compound, space group, system, functional, remark, result, experiment
NbS2Se2W, #25, -, r2SCAN+rVV10, doubtful, DOS near EF (about ±0.4 eV) 0.414 states/eV per atom, -
SiSn, #186, -, DFT (PBEsol), doubtful: it includes the strain energy of another functional's geometry, ΔH_mix from the P63/mmc end members Si and Sn 138.7 meV per atom, -
Zn2PI, R3m, "(11-20) surface, 4.0 Å film", GLLB-SC, -, calculated VBM–CBM gap 4.50 eV, -
Hf3N4V, #65, -, DFT (PBE), -, net spin moment 0.15 Bohr magnetons per atom, -
Sn2S3Te, Ima2, "Cl substituting for S (site 2 of 2), 16.7% Cl", DFT (PBE), -, cell length a 7.873 Å; lattice parameter b 10.88 Å; cell length c 7.667 Å; average distance from the impurity site to the 3 nearest atoms 2.845 Å; change in average atomic volume 2.266 %, -
GeO2Sn, #129, "neutral Sn-on-Ge antisite (Sn_Ge), supercell size: 32 atoms", rev-vdW-DF2, -, mean outward NN displacement Δr around the defect 0.075 Å; maximum displacement of a host atom from its unrelaxed position 0.076 Å, -
baddeleyite-type TiO2, P21/c, "Zr substituting for Ti, 1 in 8", DFT (PBE), doubtful: it includes the strain energy of another functional's geometry, energy of substitution -1.25 eV, -
sodium metathioborate (NaBS2), #14, "(110)-oriented surface, slab thickness = 8.5 Å", DFT (PBEsol), -, electron affinity 3.06 eV, -
Al2InN6Sc3, #8, -, optB86b-vdW, doubtful: it includes the strain energy of another functional's geometry, formation energy -1.41 eV/atom, -
GaN6Sc5, #164, "neutral Sc vacancy defect (Vac_Sc) (site 3 of 3), supercell size: 48 atoms", r2SCAN+D3(BJ)-ATM, "doubtful: the moment doesn't fit the electron count, so bands are partly filled on this k-mesh", total magnetic moment per cell 2.241 μ_B; largest on-site spin moment 0.261 μ_B, -
WMoSi4, -, "(010) film, about 8 Å thick ({001} on the underlying tetragonal axes), with Al for the outermost Si", PW91, doubtful, DOS near EF (about ±0.2 eV) 0.749 states/eV per atom, -
Al2B2NP3, #187, -, DFT (LDA), doubtful: it includes the strain energy of another functional's geometry, ΔE_mix vs. P-6m2 AlBN2 and P-6m2 AlBP2 12.87 meV per atom, -
Ge2STe, #8, "(010)-oriented surface, slab thickness = 8.1 Å", revPBE, -, electron affinity 3.81 eV, -
andalusite (Al2O5Si), -, -, HSE06@PBE, -, calculated maximum gap around the Fermi energy 6.668 eV; calculated HOMO-LUMO gap 6.668 eV, "band gap = 9.2 eV (andalusite, 300 K, normal-incidence specular reflectance)"
orthorhombic germanium monosulfide, #62, "ultrathin sheet, 1-layer", DFT (LDA), -, electron band mass 0.26 m_e, -
AlAsGa2Sb2, #44, "(100)-oriented surface, slab thickness = 4.3 Å", PBEsol+D3(BJ), -, ionization energy 4.93 eV, -
In2SeS, R3m, -, RPBE+D3, -, calculated VBM–CBM gap 0.66 eV, -
lanthanum oxytelluride (La2O2Te), #139, "(101)-oriented surface, slab thickness = 7.9 Å", DFT (PBE), -, surface energy per unit area 0.71 J m-2, -
AlAsGaN, #160, "neutral As vacancy defect (Vac_As), supercell size: 28 atoms", DFT (PBEsol), -, DOS near EF (about ±0.4 eV) 0.137 states/eV per atom, -
As2In6PSb3, #157, -, PET-OMAD-S (machine-learned potential), -, polycrystalline shear modulus in the Voigt-Reuss-Hill approximation 20.25 GPa; Young's modulus (Voigt–Reuss–Hill average) 53.09 GPa; highest Gamma-point phonon wavenumber of the calculated cell 294.4 1/cm; ΔE_mix vs. P3m1 In2PSb and P3m1 In2AsSb -1.245 meV per atom; ν (Hill average) 0.311; empirical Vickers hardness estimate 3.057 GPa, -
lithium zinc phosphide (LiZnP), #216, -, r2SCAN+D3(BJ), -, volume per atom 15.1 A^3/atom, volume = 16.08 Å³/atom (diffraction)
theta-aluminum oxide, -, "(001)-oriented surface, slab thickness = 5.5 Å", DFT (PBE), -, electron affinity 3.53 eV, Al2O3 (phase not stated): electron affinity = 1.92 eV
bismuth(III) telluride (Bi2Te3), #166, "ultrathin sheet, N = 2 layers", PBE+D3(BJ), -, "calculated direct gap Eg,dir 0.579 eV", bulk Bi2Te3 (R-3m): smallest direct gap = 0.18 eV
Na6Sn2Zn, #12, -, DFT (r2SCAN), -, DOS near EF (about ±0.4 eV) 0.102 states/eV per atom, -